{"compound": "La2ZrO5", "space_group": "Pnma", "method": "HSE06", "calculated lowest direct bandgap [eV]": 5.20, "calculated band-gap energy (incl. SOC) [eV]": 5.19}
{"compound": "Bi2Sb2Te3Se3", "space_group": "R3m", "method": "HSE06", "calculated lowest direct bandgap [eV]": 0.54}
{"compound": "silver tetrathioarsenate", "space_group": "I-42m", "method": "HSE06", "calculated lowest direct bandgap [eV]": 1.51, "calculated band-gap energy (incl. SOC) [eV]": 1.49}
{"compound": "C2H2N6", "space_group": "P21/c", "method": "r²SCAN+rVV10", "calculated lowest direct bandgap [eV]": 3.72}
{"compound": "CaNbO4", "space_group": "P-1", "method": "HSE06", "calculated lowest direct bandgap [eV]": 4.77, "calculated band-gap energy (incl. SOC) [eV]": 4.71}
{"compound": "Sr2SiS4", "space_group": "P21", "method": "r²SCAN+rVV10", "calculated lowest direct bandgap [eV]": 3.53, "experimental value": "Sr2SiS4 (monoclinic P21/m): band gap 4.35 eV (powder, diffuse reflectance)"}
{"compound": "AgH2As3O9", "space_group": "P-1", "method": "HSE06", "calculated lowest direct bandgap [eV]": 2.78, "calculated band-gap energy (incl. SOC) [eV]": 2.67}
{"compound": "Pb2MgTeO6", "space_group": "Fm-3m", "method": "HSE06", "calculated lowest direct bandgap [eV]": 4.22, "calculated band-gap energy (incl. SOC) [eV]": 3.82, "crystal density [g/cm³]": 8.67, "energy above the lowest-energy combination of other phases [meV atom⁻¹]": 25}
{"compound": "PaSbO5", "space_group": "Pmma", "method": "HSE06", "calculated lowest direct bandgap [eV]": 2.94}
{"compound": "Sr3MgSe4", "space_group": "P4/mmm", "method": "HSE06", "calculated lowest direct bandgap [eV]": 2.78}
{"compound": "Ag4TeSe2", "space_group": "P1", "method": "HSE06", "calculated lowest direct bandgap [eV]": 0.90}
{"compound": "CuHg2AlTe4", "space_group": "I-4", "method": "HSE06", "calculated lowest direct bandgap [eV]": 1.01, "calculated band-gap energy (incl. SOC) [eV]": 0.76}
{"compound": "dithallium tritelluride", "space_group": "C2/c", "method": "HSE06", "calculated lowest direct bandgap [eV]": 1.10, "calculated band-gap energy (incl. SOC) [eV]": 0.68, "experimental value": "band gap 0.7 eV, band gap 0.7 eV (single crystal, conductivity and Hall effect)"}
{"compound": "Hg2SnSe4", "space_group": "I-4", "method": "HSE06", "calculated lowest direct bandgap [eV]": 1.01, "calculated band-gap energy (incl. SOC) [eV]": 0.87}
{"compound": "MgAl2Te4", "space_group": "R-3m", "method": "HSE06", "calculated lowest direct bandgap [eV]": 1.39, "calculated band-gap energy (incl. SOC) [eV]": 1.11}
{"compound": "Zn8MoP8Se7S16", "space_group": "Cm", "method": "HSE06", "calculated lowest direct bandgap [eV]": 1.56}
{"compound": "LiCuHfSe3", "space_group": "Pnma", "method": "HSE06", "calculated lowest direct bandgap [eV]": 1.15, "calculated band-gap energy (incl. SOC) [eV]": 1.13}
{"compound": "Gd3VO6", "space_group": "Cmc21", "method": "HSE06", "calculated lowest direct bandgap [eV]": 3.04}
{"compound": "Ra2Ba3Ta4O15", "space_group": "P-3m1", "method": "r2SCAN", "calculated lowest direct bandgap [eV]": 3.64}
{"compound": "KHoS2", "space_group": "R-3m", "method": "HSE06", "remark": "4f levels left out", "calculated lowest direct bandgap [eV]": 4.06}
{"compound": "ScInTe3", "space_group": "Cmc21", "method": "HSE06", "calculated lowest direct bandgap [eV]": 1.43, "calculated band-gap energy (incl. SOC) [eV]": 1.02, "crystal density [g/cm³]": 5.12, "energy above the lowest-energy combination of other phases [meV atom⁻¹]": 12}
{"compound": "Ba3SnO5", "space_group": "Amm2", "method": "HSE06", "calculated lowest direct bandgap [eV]": 4.16, "calculated band-gap energy (incl. SOC) [eV]": 4.03}
{"compound": "chalcopyrite ZnGeP2", "space_group": "I-42d", "method": "HSE06", "calculated lowest direct bandgap [eV]": 2.02, "calculated band-gap energy (incl. SOC) [eV]": 1.86, "experimental value": "smallest direct gap 2.37 eV (chalcopyrite, 300 K, A transition, pseudodirect material), band gap 2.2 eV (chalcopyrite, 298 K)"}
{"compound": "Nb2Sb4O15", "space_group": "P21", "method": "HSE06", "calculated lowest direct bandgap [eV]": 3.47}